With LDA, we obtain for NaGeSb (R3m) a formation energy from the elements of -0.19 eV/atom.
Calculations on SnGe4C (I-4m2, tetragonal) (P = 1 GPa) with LDA yield a density of states N(E) averaged over approximately E_F ± 0.2 eV of 0.156 states/eV per atom.
Calculations on Y2Ni2Te (P-6m2, hexagonal) with r²SCAN+rVV10 yield a formation energy from the elements of -0.86 eV/atom.
With r²SCAN, we obtain for BaMg2AgAl (I4mm, tetragonal) a V/N of 27.1 A^3/atom.
Calculations on Be2Al2Si2P5N (P1) (-2.4% uniaxial strain along [100]) with r²SCAN yield a unit-cell parameter a of 6.018 Å, a length of lattice vector b of 6.167 Å, a c lattice constant of 6.768 Å, a ρ of 2.608 g/cm3, a mean NN distance of 2.032 Å and a minimum first-shell distance around N of 1.851 Å.
With HSE06, we obtain for Ba2Nb2O7 (C2/m) (at 16 GPa) a lowest optical phonon frequency at Γ (imaginary shown as negative) of 39.87 cm^-1.
With PET-OMAD-S+D3(BJ) (machine-learned potential), we obtain for YHBrI (P6_3mc, hexagonal) (uniaxial [0001] strain of -1%) (remark: without LO-TO splitting) an ω_max(Γ) of 1056 cm^-1.
Calculations on Ag2CdGeTe2Se2 (C2, monoclinic) ((100)-plane biaxial strain: -1.5%) with HSE06 yield a V/N of 29.1 A^3/atom.
Calculations on Ru2CuPtO8 (Immm, orthorhombic) ((100)-plane biaxial strain: -1%) with r²SCAN yield a unit-cell parameter a of 6.285 Å, a length of lattice vector b of 6.211 Å, a c lattice constant of 6.320 Å, a ρ of 7.926 g/cm3, a mean NN distance of 1.907 Å and a minimum first-shell distance around O of 1.859 Å.
Calculations on TiV2Ru (F-43m, cubic) (P = 9 GPa) with N12 yield a lowest optical phonon frequency at Γ (imaginary shown as negative) of 236.2 cm^-1.
Calculations on Pt8Ni2ZnHg (I4/mmm) with PBEsol+DMFT yield a largest persistent d-electron local moment in the paramagnet of 0.446 μB, a max. d-shell μ_inst of 1.091 μB and a quasiparticle mass renormalization of 1.410.
With r²SCAN, we obtain for GaAl5SbAs5 (P3m1) a m_h* (harmonic average over directions) of 0.289 m0.
With PBEsol, we obtain for ZrTa (P4/nmm, tetragonal) (remark: without LO-TO splitting) an ω_max(Γ) of 184 cm^-1.
Calculations on Ca4Ag3AuAs4 (Imm2, orthorhombic) (keeping the Ca4Ag3AuP4 lattice) with r²SCAN yield a density of states N(E) averaged over approximately E_F ± 0.4 eV of 0.128 states/eV per atom.
With Stillinger-Weber (force field), we obtain for Cd4Zn3S5Te2 (R3m, rhombohedral) (P = 3 GPa) a lowest optical phonon frequency at Γ (imaginary shown as negative) of 31.85 cm^-1.
Calculations on TiIrRhPt (Pmmm, orthorhombic) with BLYP (remark: doubtful: it includes the strain energy of another functional's geometry) yield a mixing energy relative to TiIrPt2 and TiIrRh2 in the P4/mmm structure of -30.32 meV/atom.
With r²SCAN, we obtain for Li3PTeSe3 (Cm) (+0.75% biaxial strain in the (100) plane) (remark: without LO-TO splitting) an ω_max(Γ) of 422 cm^-1.
With r²SCAN, we obtain for yttrium hafnate (C2/m, monoclinic) a lowest optical phonon frequency at Γ (imaginary shown as negative) of 65.76 cm^-1.
Calculations on Ca4AsTe2Cl (I4/mmm, tetragonal) with vdW-DF (remark: doubtful) yield a CBM effective mass of 0.44 m0.
With LDA, we obtain for Hf5In (P4/mmm, tetragonal) a formation energy from the elements of -0.04 eV/atom.
With mTASK, we obtain for CaSiO2S (P4mm) a CBM effective mass of 0.35 m0.
With PBE0+SOC, we obtain for ZnPbF6 (R-3, rhombohedral) (uniaxial [1-100] strain of +1%) a lowest optical phonon frequency at Γ (imaginary shown as negative) of 86.36 cm^-1.
Calculations on zinc-blende indium mononitride ((001)-plane biaxial strain: +2.4%) with GFN1-xTB (tight binding) yield a ΔE vs. the undeformed cell of 6.470 meV/atom and an average in-plane stress (tensile positive) of 2.456 GPa.
Calculations on TaTiN2 (Pmn21) with HSE12s+SOC yield a density of states N(E) averaged over approximately E_F ± 0.2 eV of 0.350 states/eV per atom.
Calculations on Tl2HgSiSe4 (I-42m) (+3.6% shear strain between [110] and [001]) with r²SCAN (remark: without LO-TO splitting) yield an ω_max(Γ) of 396 cm^-1.
Experimentally, unstrained Ru (P63/mmc) has a volume of 13.55 Å³/atom (diffraction). With r²SCAN, we obtain for hcp elemental ruthenium (uniaxial [1-100] strain of -1%) a V/N of 13.4 A^3/atom.
Calculations on NiSn (P63/mmc) with r²SCAN yield a density of states N(E) averaged over approximately E_F ± 0.4 eV of 0.489 states/eV per atom.
With PBEsol, we obtain for CaAu2GaAl (I-4m2, tetragonal) a formation energy from the elements of -0.61 eV/atom.
With r²SCAN+D3(BJ), we obtain for Nb2SeS3 (Cm) a V/N of 20.3 A^3/atom.
Calculations on defect chalcopyrite CdAl2Te4 with GLLB-SC yield a m_h* (harmonic average over directions) of 0.338 m0.
With mBEEF, we obtain for NbVRu (Cm, monoclinic) (remark: doubtful: it includes the strain energy of another functional's geometry) a mixing energy relative to V2Ru and Nb2Ru in the I4/mmm structure of 33.25 meV/atom.
Calculations on MgIr2Ga (P4/mmm, tetragonal) ((100)-plane biaxial strain: -0.75%) with PET-OMAD-S (machine-learned potential) yield a lowest optical phonon frequency at Γ (imaginary shown as negative) of 81.66 cm^-1.